Calculated properties

LDA run on trigonal Ag2TiN2 (P-3m1) finished: V/N = 11.8 Å3/atom
GGA-PBEsol run on orthorhombic GaAlBP3 (Imm2) finished: V/N = 17.1 Å3/atom
r2SCAN+rVV10 run on beta-TaNO finished: V/N = 10.6 Å3/atom; vs experiment: volume = 10.76 Å³/atom (diffraction)
WC run on rhombohedral InScZnO4 (R3m), -2% biaxial strain in the (0001) plane finished: V/N = 12.3 Å3/atom
PET-OMat-S (machine-learned potential) run on cubic Ni2CuIn (Fm-3m) finished: V/N = 13.3 Å3/atom
EAM (force field) run on cubic TaCoPtAl (F-43m) finished: V/N = 15.3 Å3/atom
rev-vdW-DF2 run on monoclinic As2Se3 (diarsenic triselenide) (C2/m), at 1.5 GPa finished: V/N = 22.8 Å3/atom; vs experiment: As2Se3 (C2/m) at ambient pressure: volume = 23.13 Å³/atom (diffraction)
PET-OMat-S (machine-learned potential) run on orthorhombic TaTiV5Pd (Immm) finished: V/N = 14.6 Å3/atom
GGA-PBEsol run on orthorhombic MnFe4Ni3 (Pmm2) (remark: doubtful) finished: V/N = 10.6 Å3/atom
LDA run on SrGe2Sb2 (R-3m) finished: V/N = 27.1 Å3/atom
GGA-PBEsol run on monoclinic B2PAs (Cm) finished: V/N = 12.6 Å3/atom
r²SCAN run on tetragonal LiNbIrAl (P-42m), +0.8% biaxial strain in the (100) plane finished: V/N = 14.9 Å3/atom